Calculated properties

Sn2Hf2S7Te (space group Cm), at p = 4 GPa by hybrid DFT (HSE06) => calculated E_g (direct) 0.556 eV
ordered W0.5Mo0.5S2 (space group P-6m2), under biaxial strain of +2% in the (0001) plane, other dimensions fixed by PBE+D3(BJ) => lowest zone-center optical phonon frequency (negative if imaginary) 30.60 cm⁻¹, one-third of the trace of the high-frequency dielectric tensor 12.33, orientationally averaged refractive index in the long-wavelength limit 3.512
BiInTe (space group P3m1), constrained to the InBiSe lattice by DFT (PBEsol) => mean distance to the closest neighbouring atom 2.977 angstrom, average distance from the Te site to its 6 nearest neighbors 3.037 angstrom
ordered InP0.5As0.5 (space group P3m1), P3m1 ordering, 12% unlike pairs by WC => calculated E_gap 0.00 eV
FeMn (space group Pm-3m), +3% [111] uniaxial strain, lateral dimensions fixed by MEAM (force field) => total energy per atom referenced to zero strain 9.201 meV atom⁻¹, uniaxial stress (+ tensile, − compressive) 7.834 GPa
La4Se3S2O2 (space group Amm2), at 0.5 GPa by DFT (PBE) => atomic volume 25.5 Å³ per atom
CZTS (Cu2ZnSnS4) (space group I-42m) by DFT (LDA) (remark: doubtful: the gap is so narrow that the bands may be crossed or inverted) => calculated E_g (direct) 0.137 eV
InGaN2 (space group P3m1) by GW (G0W0 from PBE) => calculated E_g (direct) 0.788 eV; vs measured: In0.5Ga0.5N (alloy, wurtzite, P63mc): band gap = 1.75 eV (film, 295 K, optical absorption)